Calculated properties

With rVV10, we obtain for V2AlC (R3m) a density of states within about 0.2 eV of the Fermi level of 0.563 states/eV per atom, a mean Fermi velocity of 3.083 10⁵ m/s and an energy relative to the P63/mmc structure of 14.09 meV/atom.
Calculations on LaFe2Si2 (I4/mmm) with DFT-PBEsol yield a density of states within about 0.2 eV of the Fermi level of 0.689 states/eV per atom.
With DFT (r2SCAN), we obtain for InB4PSb3As (P1) (remark: doubtful) a mean electron effective mass of 0.30 electron masses.
With r²SCAN+D3(BJ)-ATM, we obtain for ordered Cs1.5Rb0.5Te (P-4m2) (at a pressure of 0.5 GPa) a volume of 55 Å³ per atom.
With mBEEF, we obtain for Mo6GaSb (Pm-3) a density of states within about 0.2 eV of the Fermi level of 0.488 states/eV per atom.
With evGW@r²SCAN, we obtain for chalcopyrite CuGaS2 (I-42d) a calculated band gap of 2.1 eV. Measurements on it find a band gap of 2.38 eV (chalcopyrite, 298 K).
Calculations on ordered Sc0.25Al0.75N (Amm2) (at a pressure of 10 GPa) with DFT (r2SCAN) yield a lowest optical phonon at the zone centre (negative if imaginary) of 169.7 cm⁻¹, a mean lattice thermal conductivity at 300 K of 94.93 W/(m K) and a mean lattice thermal conductivity at 300 K with a single isotope of each element of 95.02 W/(m K).
Calculations on LaPtSiN (P4/nmm) with r²SCAN+SOC yield a volume of 17 Å³ per atom.
Calculations on Y3Zn2CdIn6 (C2/m) with DFT (r2SCAN) yield a density of 7.243 g/cm³, a mean distance to the nearest neighbour of 3.151 Å, a lattice constant a of 11.05 Å, a lattice constant b of 6.392 Å, a lattice constant c of 7.781 Å and a β of the conventional cell of 90.01 °.
With hybrid DFT (HSE06), we obtain for V3Sn (P4/mmm) a volume of 15 Å³ per atom. In the lab, V3Sn (Pm-3n) shows a volume of 15.23 Å³/atom (diffraction).
Calculations on PtCd3 (P4/mmm) with hybrid DFT (HSE06) yield a density of states within about 0.2 eV of the Fermi level of 0.264 states/eV per atom.
With GFN1-xTB (tight binding), we obtain for GeSi6C (P3m1) ((0001)-plane biaxial strain: +1.5%, cell clamped out of plane) an energy relative to the unstrained cell of 6.427 meV/atom and a mean in-plane stress, positive in tension of 3.539 GPa.
Calculations on BaTeI (Immm) with GLLB-SC (remark: doubtful) yield a hole mass (harmonic mean over directions) of 1.414 m_e.
With DFT-PBEsol, we obtain for YZnPO (R-3m) (+6.75% shear strain between [1-100] and [11-20]) (remark: without LO-TO splitting) a highest zone-center phonon frequency of 459 cm⁻¹.
Calculations on Cs2KAg3C6 (C2/m) with r²SCAN+rVV10 (remark: doubtful: it includes the strain energy of another functional's geometry) yield an energy of mixing from CsAgC2 and KAgC2 in the P4/mmm structure of 11.44 meV/atom.
With DFT (r2SCAN), we obtain for NbO (Pm-3m) ([111] axis strained by +1%, remaining dimensions unchanged) (remark: without LO-TO splitting) a highest zone-center phonon frequency of 481 cm⁻¹.